Computed values

formula  space group  functional  remark  result  experiment
hexagonal NdTa3S6  No. 182  PBE  4f moments left out  magnetization M 0.00 Bohr magnetons per atom  -
trigonal HfNbGaC  No. 156  PBEsol  -  cell volume per atom 14.9 Å³ per atom  -
PbCuNiF6  P21  r²SCAN  -  E_form -2.17 eV per atom  -
vacancy-ordered double perovskite Rb2SnCl6  Fm-3m  r²SCAN  -  cell volume per atom 29.3 Å³ per atom  volume = 28.94 Å³/atom (diffraction)
tetragonal FeBrF2  No. 129  r²SCAN+rVV10  -  E_form -1.92 eV per atom  -
tetragonal Nb5Sb4  No. 87  r²SCAN  -  E_form -0.37 eV per atom  -
tetragonal Mn2IrPt2Cu3  No. 123  r²SCAN  -  largest site-resolved magnetic moment 3.78 Bohr magnetons; saturation magnetisation μ_0M_s 0.00 T; absolute DOS spin polarization at E_F 0.0 %; energy by which FM order is favored over the best competing order -165 meV per magnetic atom  -
orthorhombic MgNiZn  No. 74  r²SCAN  -  E_form -0.26 eV per atom  -
triclinic Ce3Y4O12  No. 1  r²SCAN  -  density 5.86 g/cm3; ΔE vs. competing phases 22 meV/atom; cohesive energy (E_coh) 7.07 eV per atom  -
monoclinic KRhTlH7  No. 8  HSE06  -  computed band gap E_g 3.26 eV  -
tetragonal MnFeNi2  No. 123  r²SCAN  -  cell volume per atom 11.8 Å³ per atom  -
rhombohedral Rb3MoI3Br3  No. 161  r²SCAN+rVV10  -  E_form -1.34 eV per atom  -